According to DFT (PBEsol), the trigonal CdSiNSb (11-20) surface (P3m1) (7.8 Å film) has a computed direct gap E_g,dir of 0.990 eV.

At the DFT (PBEsol) level, cubic C (carbon) (Fd-3m) shows a computed direct gap E_g,dir of 5.571 eV. In experiments on C (Fd-3m), the smallest direct gap is 7.3 eV (diamond, Γ25'v to Γ15c).

At the HSEsol level, the (11-20) surface of MgZnO2 (R3m) (4.9 Å film) shows a computed direct gap E_g,dir of 3.700 eV. Measurements on MgZnO2 (alloy, P63mc) find a band gap of 4.5 eV (film).

At the HSE06@PBE level, the (0001) surface of alpha-quartz GeO2 (P3221) (19.0 Å film) shows a computed direct gap E_g,dir of 5.409 eV. Experiment gives bulk GeO2 (hexagonal, quartz type, P3121) a band gap of 6.6 eV.

At the DFT (PBE) level, the orthorhombic ordered Cd0.5Hg0.5Se (110) surface (Pmn21) (11.4 Å film) shows a computed direct gap E_g,dir of 0.672 eV.

At the PBE+D3 level, CdHgZnS3 (Cm) shows a computed direct gap E_g,dir of 0.800 eV.

According to r²SCAN+rVV10, GeBi2Te4 (R-3m) has a computed direct gap E_g,dir of 0.877 eV. Experimentally, it has a band gap of 0.2 eV (0 K).

At the PBE+D3(BJ) level, a nanosheet of rhombohedral TiSSe (R3m) (2 layers) shows a computed direct gap E_g,dir of 0.772 eV.